Simulation summary

Formula & Symmetry & System & Theory & Remark & Result & lab value \\
\hline
WMoS3Se & P3m1, trigonal & - & PBE+D3(BJ) & - & unit-cell edge length a 3.182 Å; unit-cell parameter c 12.25 Å; volumetric mass density 7.030 g/cc; mean distance to the closest neighbouring atom 2.426 Å; minimum first-shell distance around Se 2.527 Å; longest Se–neighbour distance in the first coordination sphere 2.527 Å & - \\
PZT 50/50 & P4mm, tetragonal & biaxial ε_∥ = +1.2%, (001) plane & GLLB-SC & - & calculated bandgap energy 3.3 eV & - \\
InCuO & Cmme, orthorhombic & - & DFT-r2SCAN & doubtful: it relaxed to a cell whose proportions differ from the given one's by over 8% & average volume per atom 18 Å³/atom & - \\
Cd2ZnS2Se & Imm2, orthorhombic & - & DFT-PBE & - & harmonic mean of the directional hole effective masses 0.252 m₀ & - \\
ordered In0.25Ga0.75N & Pm, monoclinic & +1% [010] uniaxial strain & DFT (LDA) & - & electron effective mass m* 0.10 m₀ & - \\
TaW2Mo & P2/m & - & DFT-PBEsol & - & heat of formation -0.1 eV/atom & - \\
PtPbSi & F-43m, cubic & - & DFT-PBEsol & without LO-TO splitting & highest phonon wavenumber at q = 0 (without LO–TO splitting) 176 1/cm & - \\
marcasite-type RuP2 & Pnnm & - & DFT-r2SCAN & - & softest optical mode frequency at q = 0 (negative if unstable) 197.9 1/cm & - \\
cubic strontium hafnate & Pm-3m, cubic & - & DFT-PBEsol & - & volumetric mass density 7.487 g/cc; mean distance to the closest neighbouring atom 2.228 Å; unit-cell edge length a 4.115 Å; average distance from the Hf site to its 6 nearest neighbors 2.057 Å & a = 4.08 Å (E2_1 (perovskite type)); SrHfO3 (orthorhombic perovskite, Pnma): density = 7.6 g/cm³ \\
HgB2CGe & Pmn21, orthorhombic & - & rSCAN & - & D(E) averaged from about 0.2 eV below to about 0.2 eV above E_F 0.175 states/eV per atom & - \\
SnGeSi6 & Amm2 & -0.8% uniaxial strain along [010] & GFN1-xTB (tight binding) & - & elastic strain energy 0.458 meV/atom; σ (uniaxial, tension positive) -0.799 GPa & - \\
ordered Ga0.75Al0.25N & R-3m, rhombohedral & +1.5% equibiaxial strain in (0001), other strain components zero & rVV10 & - & calculated bandgap energy 0.7 eV & Ga0.75Al0.25N (alloy, P63mc): band gap = 3.95 eV (film, 106 nm, 300 K, spectroscopic ellipsometry) \\
Ga3AlAs2Bi2 & Cm, monoclinic & - & PET-OMat-S (machine-learned potential) & - & heat of formation -0.1 eV/atom & - \\
KZnCO3F & P-6m2, hexagonal & lattice fixed to that of KCdCO3F & DFT-r2SCAN & - & electron effective mass m* 0.41 m₀ & - \\
BaCaTi2O6 & P4/mmm, tetragonal & -2% [001] uniaxial strain & DFT-PBE & - & elastic strain energy 4.224 meV/atom; σ (uniaxial, tension positive) -5.612 GPa & - \\
Cu2CdSnO4 & P4mm, tetragonal & - & optB88-vdW & - & calculated bandgap energy 0.0 eV & - \\
La2Co3 & Cmce, orthorhombic & +2% [100] uniaxial strain & DFT-PBE & - & total magnetic moment per atom 0.4 μB/atom & - \\
BaSnF4 & P4/nmm & +3% uniaxial strain along [110] & PBE+D3(BJ) & - & mean strain normal to the load axis -1.224 % & - \\
bismuth sulfide bromide & - & 2D form, biaxial strain ε_∥ = +0.75% & DFT-PBEsol & - & calculated minimum direct band gap 1.755 eV & - \\
ordered Mg0.75Zn0.25O & P4/mmm, tetragonal & -2.4% [001] uniaxial strain & rigid-ion Morse (force field) & - & elastic strain energy 4.663 meV/atom; σ (uniaxial, tension positive) -6.890 GPa & - \\
2H-copper indium oxide & P63/mmc, hexagonal & +1.6% equibiaxial strain in (11-20), other strain components zero & DFT (LDA) & doubtful: the gap is so narrow that the bands may be crossed or inverted & calculated bandgap energy 0.0 eV & - \\
ordered Si0.5Ge0.5 & Cm, monoclinic & - & PET-MAD-S 1.6 (machine-learned potential) & - & average volume per atom 22 Å³/atom & - \\
Li2AgAuPd2O4 & Pmm2, orthorhombic & biaxial ε_∥ = -1%, (100) plane & PET-OMat-S (machine-learned potential) & - & average volume per atom 13 Å³/atom & - \\
ordered WSe1.75S0.25 & Cm, monoclinic & biaxial ε_∥ = -3%, (001) plane & GFN1-xTB (tight binding) & - & calculated bandgap energy 1.0 eV & - \\